1. GeBi4Te7 [P-3m1], under biaxial strain of +3% in the (0001) plane: rev-vdW-DF2 mean atomic volume 34 Å³/atom
2. Nb3TaN4 [P-6m2]: DFT-PBE mean atomic volume 11 Å³/atom
3. AlNbTiC [P-6m2], under biaxial strain of +1.6% in the (0001) plane: DFT-PBEsol mean atomic volume 14 Å³/atom
4. cubic perovskite calcium titanium trioxide, at p = 3 GPa: DFT (LDA) mean atomic volume 11 Å³/atom [lab value: CaTiO3 (Pnma) at ambient pressure: volume 11.17 Å³/atom (298 K, diffraction)]